Calculations on tetragonal PbSnS2 (P4/mmm) with MACE-MPA-0 (machine-learned potential) yield a V/N of 26.2 Å^3/atom.
Calculations on cubic Pb4Te3Se (Pm-3m) with DFT-PBEsol yield a V/N of 32.1 Å^3/atom.
In experiments on Fe (Im-3m), the volume is 11.78 Å³/atom (diffraction). Calculations on bcc Fe (Im-3m) (started as bcc) with DFT-r2SCAN yield a V/N of 11.7 Å^3/atom.
With DFT-PBE, we obtain for rhombohedral Ti2NiCuO6 (R3) a V/N of 10.3 Å^3/atom.
Calculations on trigonal PdPtRb4C4 (P-3m1) (+1.5% biaxial strain in the (0001) plane) with PET-MAD-S 1.6 (machine-learned potential) yield a V/N of 26.7 Å^3/atom.
Calculations on monoclinic SnVS4 (P2/m) with PBE+D3(BJ) (remark: not the ground state) yield a V/N of 19.5 Å^3/atom.
Calculations on trigonal In4Te2SeS (P3m1) with r²SCAN+D3(BJ)-ATM+SOC yield a V/N of 32.0 Å^3/atom.
Experimentally, V2LiO4 (Fd-3m) has a volume of 10.00 Å³/atom (295 K, diffraction). With SevenNet-l3i5 (machine-learned potential), we obtain for monoclinic V2LiO4 (P21/m) a V/N of 11.9 Å^3/atom.
Calculations on monoclinic Sn2Si3 (Cm) (-2% biaxial strain in the (001) plane) with DFT-PBEsol yield a V/N of 24.6 Å^3/atom.
With r²SCAN+D3(BJ), we obtain for 312 MAX phase Ti3C2Ge (at 1.5 GPa) a V/N of 12.0 Å^3/atom.
When BiF3 (Fm-3m) is measured, the volume is 12.09 Å³/atom (295 K, diffraction). With DFT (LDA), we obtain for cubic BiF3 (Fm-3m) a V/N of 11.3 Å^3/atom.
With MACE-MPA-0 (machine-learned potential), we obtain for cubic BiLiCs2Br6 (Fm-3m) (-0.5% uniaxial strain along [111]) a V/N of 36.6 Å^3/atom.
Calculations on monoclinic RhRu (P2/m) with SevenNet-0 (machine-learned potential) yield a V/N of 14.1 Å^3/atom.
With DFT-PBEsol, we obtain for rhombohedral HfVCN (R3m) (-1.5% biaxial strain in the (0001) plane) a V/N of 10.0 Å^3/atom.
As measured, CoB (Pnma) at ambient pressure has a volume of 7.86 Å³/atom (diffraction). Calculations on orthorhombic CoB (Pnma) (at 20 GPa) with DFT (LDA) yield a V/N of 7.0 Å^3/atom.
Calculations on cubic CrLi3S4 (P-43m) with DFT-r2SCAN yield a V/N of 25.6 Å^3/atom.
Calculations on monoclinic InScY6N8 (C2/m) (+2.4% uniaxial strain along [001]) with DFT-r2SCAN yield a V/N of 14.2 Å^3/atom.
In the lab, Nb5N6 (P63/mcm) shows a volume of 11.02 Å³/atom (diffraction). Calculations on Nb5N6 (P63/mcm) with MACE-MPA-0 (machine-learned potential) yield a V/N of 11.3 Å^3/atom.
Calculations on monoclinic Ni4Pt3Fe5 (Pm) (-2.4% biaxial strain in the (001) plane) with DFT-PBEsol yield a V/N of 11.8 Å^3/atom.
Calculations on rhombohedral Pb5Si3 (R3m) with DFT-PBEsol yield a V/N of 32.3 Å^3/atom.
Calculations on tetragonal InScN2 (P4/mmm) (-3% uniaxial strain along [110]) with DFT-r2SCAN yield a V/N of 12.0 Å^3/atom.
Measurements on unstrained SiC (P3m1) find a volume of 10.35 Å³/atom (diffraction). Calculations on 15R-SiC (+0.5% biaxial strain in the (0001) plane) with MEAM (force field) yield a V/N of 10.4 Å^3/atom.
Calculations on monoclinic GeSi5N8 (Pm) (+1% biaxial strain in the (001) plane) with PET-OMat-S (machine-learned potential) yield a V/N of 11.1 Å^3/atom.
Measurements on Na (Im-3m) find a volume of 37.71 Å³/atom (5 K, diffraction). Calculations on bcc Na with DFT-PBEsol yield a V/N of 36.3 Å^3/atom.